| Crystal | Space group | Case | Method | Remark | Result | lab value |
|---|---|---|---|---|---|---|
| Ba3Ga3Si2SbO14 | P321 | - | r2SCAN0 | - | calculated VBM–CBM gap 6.49 eV | - |
| monoclinic PdNb₂S₆ | C2/m | at 1 GPa | r2SCAN+D3(BJ) | - | calculated VBM–CBM gap 0.00 eV | - |
| Nb3B4 | Immm | - | PET-MAD-S 1.6 (machine-learned potential) | - | isotropic shear modulus μ (Hill approximation) 190.0 GPa; Young's modulus E in the Hill approximation 445.9 GPa; Hill-averaged Poisson ratio 0.173; longitudinal acoustic velocity (polycrystalline average) 8.139 km s⁻¹; polycrystalline transverse sound velocity 5.116 km s⁻¹; elastic-constant Debye temperature TD 765.3 K | - |
| trigonal PdRu₆Sn₄ | P3m1 | - | r²SCAN | - | near-Fermi-level density of states (DOS, window half-width ≈ 0.4 eV) 0.721 states/eV per atom; spin polarization near the Fermi level -13.14 %; highest spin magnetic moment among all atomic sites 1.458 μ_B | - |
| trigonal VMo₂TaO₈ | P3m1 | - | r2SCAN-L | - | near-Fermi-level density of states (DOS, window half-width ≈ 0.4 eV) 0.195 states/eV per atom; spin polarization near the Fermi level -50.77 %; highest spin magnetic moment among all atomic sites 0.689 μ_B | - |
| 2H-YCuO₂ | - | (0001) in-plane biaxial strain of -4.5%, no out-of-plane cell relaxation | r²SCAN | doubtful | hole eff. mass (directional harmonic avg.) 4.722 m_e | - |
| monoclinic Ni₈SbP₂ | C2/m | - | HSE | - | cell volume per atom 11.7 A^3/atom | - |
| Na2BeGeP2 | P3m1 | on the lattice of Na2BeGeAs2 | HSE | - | calculated minimum direct band gap 1.879 eV | - |
| HfAlS2 | R-3m | - | DFT-LDA | - | near-Fermi-level density of states (DOS, window half-width ≈ 0.2 eV) 0.424 states/eV per atom | - |
| monoclinic Hf₆Si₂BC | C2/m | - | PET-OMat-S (machine-learned potential) | - | frequency of the lowest Γ-point optical mode (negative values denote imaginary frequencies) 92.97 1/cm | - |
| monoclinic Cd₃PCl₃ | Pm | - | r2SCAN+D4 | - | calculated VBM–CBM gap 1.67 eV | Cd3PCl3 (phase not stated): optical gap 2.7 eV (UV-visible absorption) |
| rhombohedral BePb₃Te₃S | R3m | - | PET-OMAD-S (machine-learned potential) | - | formation energy from the elements -0.25 eV atom⁻¹ | - |
| Y5Te7 | C2/m | - | HSE | doubtful: it includes the strain energy of another functional's geometry | formation energy from the elements -1.65 eV atom⁻¹ | - |
| hexagonal Sc₄GaC₂Sb | P6̄m2 | - | PET-OMat-S (machine-learned potential) | - | frequency of the lowest Γ-point optical mode (negative values denote imaginary frequencies) 67.28 1/cm | - |
| alamosite (lead metasilicate) | - | - | GGA-PBEsol | - | static εr 15.1 | - |
| orthorhombic Au₂Ag₆Sb | Immm | - | HSE | doubtful | near-Fermi-level density of states (DOS, window half-width ≈ 0.2 eV) 0.216 states/eV per atom | - |
| FePt5 | Cmmm | - | mBEEF | - | near-Fermi-level density of states (DOS, window half-width ≈ 0.2 eV) 0.848 states/eV per atom; spin polarization near the Fermi level -8.03 %; highest spin magnetic moment among all atomic sites 3.520 μ_B | - |
| trigonal Co₆PtGe₄ | P3m1 | - | BEEF-vdW | - | near-Fermi-level density of states (DOS, window half-width ≈ 0.4 eV) 1.024 states/eV per atom; spin polarization near the Fermi level -38.55 %; highest spin magnetic moment among all atomic sites 1.406 μ_B | - |
| Mg2Cd3Se3Te2 | R3m | -3% biaxial strain in the (10-10) plane | HSE | - | calculated minimum direct band gap 1.136 eV | - |
| Ru3AgCo3 | R3m | on the lattice of Ru3CuCo3 | GGA-PBEsol | - | near-Fermi-level density of states (DOS, window half-width ≈ 0.2 eV) 1.176 states/eV per atom; spin polarization near the Fermi level -13.79 %; highest spin magnetic moment among all atomic sites 1.380 μ_B | - |
| tetragonal HfAu₄ | I4/mmm | fixed NbAu₄ cell | r²SCAN | - | calculated VBM–CBM gap 0.00 eV | - |
| orthorhombic ordered AlP₀.₂₅As₀.₇₅ | Amm2 | - | WC | - | conduction-band effective mass 0.30 m_e | - |
| tetragonal CaCuZn₂Se₄ | I4̄2m | - | GGA-PBEsol | - | cell volume per atom 24.4 A^3/atom | - |
| CsTaF6 | R-3m | - | HSE | - | calculated minimum direct band gap 8.610 eV; median optical transition energy 14.89 eV | - |
| tetragonal HfTaGe | P4/nmm | at 2.5 GPa | PET-OMat-S (machine-learned potential) | - | cell volume per atom 18.2 A^3/atom | - |
| tetragonal RuRhCo₂Al₄ | I4/mmm | under biaxial strain of +1.5% in the (001) plane | DFT-LDA | - | near-Fermi-level density of states (DOS, window half-width ≈ 0.2 eV) 0.311 states/eV per atom | - |
| tetragonal TiGeO₄ | I4̄ | under biaxial strain of -0.75% in the (001) plane | HSE | - | unit cell dimension a 5.583 Å; unit cell dimension c 8.112 Å; ρ 2.423 g/cm3; mean nearest-neighbour (NN) spacing 1.744 Å; minimum first-shell distance around O 1.734 Å; longest O–X distance (X = first-shell neighbor) 1.792 Å | - |
| tetragonal Sc₅Co₄Ga | P4/mmm | - | r²SCAN | - | formation energy from the elements -0.42 eV atom⁻¹ | - |
| tetragonal LaLi₂Au₃ | P4/mmm | - | MS-B86bl | - | near-Fermi-level density of states (DOS, window half-width ≈ 0.2 eV) 0.524 states/eV per atom | - |
| demicheleite-(I) (bismuth sulfoiodide) | - | - | GGA-PBEsol | - | calculated VBM–CBM gap 1.69 eV | band gap 1.56 eV (experimental value quoted from Springer Materials) |
| orthorhombic HfVN₂ | Pmmn | - | PET-OMat-S (machine-learned potential) | not the ground state; without LO-TO splitting | top zone-centre optical mode 597 1/cm | - |
| monoclinic FeNO₄ | C2 | - | GGA-PBEsol | - | ρ 3.096 g/cm3; mean nearest-neighbour (NN) spacing 1.460 Å; unit cell dimension a 6.568 Å; lattice parameter b 6.668 Å; unit cell dimension c 6.556 Å; β angle of the conventional unit cell 90.40 ° | - |